Calculations on Ni3Ga4 (space group #12) with PET-OMat-S (machine-learned potential) yield a heat of formation of -0.27 eV per atom.
Calculations on TiNiSi2 (space group P4/mmm) with PW91 yield an electronic density of states near the Fermi level (within about 0.4 eV) of 0.508 states/eV per atom.
Calculations on ordered Cd0.5Mg0.25Zn0.25Te (space group #82) with revPBE+D3(BJ) yield a heat of formation of -0.41 eV per atom.
Calculations on VWCo2Si2 (space group #26) with DFT (LDA) yield an electronic density of states near the Fermi level (within about 0.4 eV) of 0.693 states/eV per atom.
Calculations on a neutral Te-on-W antisite defect (Te_W) (next to 3 S and 3 Te) in ordered WS0.5Se0.5Te (space group #156) (24-atom host supercell) with DFT-r2SCAN (remark: doubtful) yield a total spin moment per cell of 0.231 μB and a maximum site-projected spin moment of 0.055 μB.
Calculations on ordered W0.5Mo0.5Si2 (space group #12) with DFT-PBEsol yield a cell parameter a of 8.450 Å, a lattice constant b of 3.198 Å and a c of 6.396 Å.
With DFT (LDA), we obtain for Ba4BiP (space group #63) an electronic density of states near the Fermi level (within about 0.4 eV) of 0.617 states/eV per atom.
With SevenNet-0 (machine-learned potential), we obtain for the (100) facet of FeB-type zirconium monogermanide (3.5 Å thin film) an E_surf of 1.79 J m-2.
Calculations on Ba2SnTiO6 (space group #225) with HSEsol yield a theoretical VBM–CBM gap of 4.16 eV.
With rev-vdW-DF2, we obtain for a neutral Se-site vacancy (V_Se) (site 1 of 3) in NbWSe3Te (space group #156) (24-atom host supercell) (remark: doubtful) an electronic density of states near the Fermi level (within about 0.4 eV) of 0.291 states/eV per atom.
With HSEsol, we obtain for ordered SnSe0.5S1.5 (space group #164) a theoretical VBM–CBM gap of 1.75 eV.
Calculations on the (10-10) facet of PdNi (space group #166) (5.4 Å thin film) with DFT-PBEsol yield an E_surf of 2.06 J m-2.
With HSE06@PBE, we obtain for the (11-20) facet of ordered Na0.75Li0.25S (space group #187) (6.5 Å thin film) a theoretical min. direct gap of 2.372 eV.
With optB86b-vdW, we obtain for the (010) facet of HfNbO4 (space group #59) (7.2 Å thin film) an ionization potential (IP) of 3.59 eV.
With DFT-HSE06, we obtain for a neutral As-on-Ge antisite (site 1 of 2) in a sheet of GeAsSe (24-atom cell) an ionization potential (IP) of 4.59 eV.
With DFT-r2SCAN, we obtain for a (11-20)-oriented slab of ThCd2 (≈8 Å thick, Th → La substitution at the outermost Th sites) an E_vac − EF of 3.73 eV.
Calculations on Si2C3 (space group I-4m2) with HSE06@PBE yield a theoretical maximum bandgap in the neighbourhood of the Fermi energy of 2.099 eV and a theoretical energy gap between occupied and unoccupied states of 2.099 eV.
Calculations on the (111) facet of RuAg2 (space group #225) (3.6 Å thin film) with DFT-PBE yield a density of states at the Fermi level of 0.601 states/eV per atom, a spin polarization around the Fermi energy of -71.91 % and a maximum site-projected spin moment of 1.794 μB.
When PtS2 (1T layered, P-3m1) is measured, the band gap is 1.03 eV (few layers, film, 3.8 nm, 77 K, STS). With HSE03, we obtain for a sheet of PtS2 (space group P-3m1) (3 layers) a theoretical VBM–CBM gap of 0.94 eV.
With AM05, we obtain for a neutral Li interstitial in YAl2N3 (space group Cmc21) (36-atom cell, from the pure elements) (remark: doubtful: it includes the strain energy of another functional's geometry) a defect formation energy of 1.98 eV.
Calculations on SrAu5 (space group #191) with revPBE (remark: doubtful: it includes the strain energy of another functional's geometry) yield a heat of formation of -0.45 eV per atom.
Experimentally, bulk Sb (amorphous) has a band gap of 0.1 eV. Calculations on the (10-11) surface of rhombohedral Sb (space group R-3m) (7.2 Å film) with PBE+D3(BJ) yield a theoretical VBM–CBM gap of 0.00 eV.
Calculations on Hf4C3N (space group Pm-3m) with DFT-PBE yield an electronic density of states near the Fermi level (within about 0.4 eV) of 0.194 states/eV per atom.
With DFT (LDA), we obtain for a neutral S vacancy (next to 2 Mo and 1 Re) in a sheet of MoReS4 (36-atom cell, from the pure elements) a defect formation energy of 1.51 eV.
Calculations on the (0001) facet of MoPb2 (space group #181) (12.6 Å thin film) with DFT-PBEsol yield a theoretical VBM–CBM gap of 0.00 eV.
With DFT-PBE, we obtain for GaAl5N3As3 (space group P3m1) an electronic density of states near the Fermi level (within about 0.4 eV) of 0.085 states/eV per atom.
Calculations on a neutral Al-site vacancy (V_Al) (site 2 of 3) in Al5BN6 (space group #146) (48-atom host supercell) with DFT-r2SCAN yield a theoretical maximum bandgap in the neighbourhood of the Fermi energy of 3.469 eV and a theoretical energy gap between occupied and unoccupied states of 1.086 eV.
With DFT-PBE, we obtain for the (11-20) surface of Cd5SSe4 (space group R3m) (6.5 Å film) a theoretical min. direct gap of 1.505 eV.
With DFT-PBEsol, we obtain for Pt at the Ni position (Pt_Ni) (site 3 of 3) in Fe4CoNi3 (space group #65) (16.7% Pt doping) an electronic density of states near the Fermi level (within about 0.4 eV) of 1.030 states/eV per atom, a total spin moment per cell of 26.8 μB and a maximum site-projected spin moment of 2.561 μB.
Calculations on Sn on a lattice site (Sn_Ge) in Ge (germanium) (space group #164) (site fraction 1/36) with LAK yield a theoretical maximum bandgap in the neighbourhood of the Fermi energy of 0.291 eV and a theoretical energy gap between occupied and unoccupied states of 0.291 eV.
With DFT-PBEsol, we obtain for the (001) facet of β-wolfram (3.1 Å thin film) (remark: doubtful) an electronic density of states near the Fermi level (within about 0.2 eV) of 0.942 states/eV per atom.
In experiments on AlN (P63mc), the ionisation energy is 9.5 eV (air-exposed epitaxial film, unchanged after sputter and anneal, synchrotron ARUPS). With vdW-DF-cx, we obtain for the (10-10) facet of wurtzite aluminium nitride (10.8 Å thin film) an ionization potential (IP) of 5.68 eV.